β′-MoO3 (P21/c) by r²SCAN+U => energy of formation -1.90 eV/atom; vs experiment: MoO3 (orthorhombic, Pnma): formation enthalpy -745 kJ/mol (298 K)
PmCu2BS4 (P3121) by r2SCAN => energy of formation -1.03 eV/atom
Tl₂O (thallous oxide) (R3̄m, No. 166) by r2SCAN => energy of formation -0.66 eV/atom; vs experiment: Tl2O (hexagonal, R-3m): formation enthalpy -178 kJ/mol, or -0.615 eV/atom (298 K)
Ba₃IrO₆ (C2/m, No. 12) by r2SCAN => energy of formation -2.23 eV/atom
(ClF2)(BF4) (Amm2) by r²SCAN+rVV10 => energy of formation -1.87 eV/atom; vs experiment: (ClF2)(BF4) (phase not stated): formation enthalpy -333.3 kcal/mol (298 K)
YAG (Y3Al5O12) (Ia-3d) by r2SCAN => energy of formation -3.58 eV/atom; vs experiment: formation enthalpy -7177 kJ/mol (298 K, calorimetry)
V₃PN (Cmcm, No. 63) by PBEsol => energy of formation -1.09 eV/atom
ordered Ba₀.₅Ca₀.₅NiH₃ (Fm3̄m, No. 225) by PBEsol => energy of formation -0.44 eV/atom